Calculated properties

* Zr2Ge (I4/mmm): DFT (PBEsol) volume 19.4 Å3/atom
* GdY3O6 (Ia-3): DFT (r2SCAN) volume 15.1 Å3/atom
* Cd3Se4 (P-421m): r2SCAN+rVV10 volume 26.5 Å3/atom
* epsilon-vanadyl phosphate (Cc): DFT (r2SCAN) volume 11.7 Å3/atom; vs experiment: VO(PO4) (Pnma): volume = 11.87 Å³/atom (diffraction)
* Sr3BiN (P63/mmc): r2SCAN+rVV10 volume 28.6 Å3/atom
* Ni10Ge3O16 (R-3m): r2SCAN+U volume 9.8 Å3/atom
* Na2PdH4 (P4/mmm): DFT (r2SCAN) volume 12.7 Å3/atom
* Ni5SiO8 (F-43m): r2SCAN+U volume 9.6 Å3/atom
* Mg2Cu3Zn (R-3m): DFT (r2SCAN) volume 14.4 Å3/atom
* CsCdBr2Cl (P4/mmm): DFT (r2SCAN) volume 32.4 Å3/atom
* CaCu2Al (R-3m): DFT (r2SCAN) volume 16.9 Å3/atom
* NaPb2LaSnSe5 (Cm): SCAN volume 28.6 Å3/atom
* PbPt6O8 (Pm-3): DFT (r2SCAN) volume 12.6 Å3/atom
* Pb4Cu2Se3S2 (P-3m1): DFT (r2SCAN) volume 24.6 Å3/atom
* NaPd3Hg4Tl (P6/mmm): DFT (r2SCAN) volume 22.5 Å3/atom
* fcc zirconium, no spin: DFT (r2SCAN) volume 23.3 Å3/atom; vs experiment: Zr (Im-3m): volume = 23.72 Å³/atom (diffraction)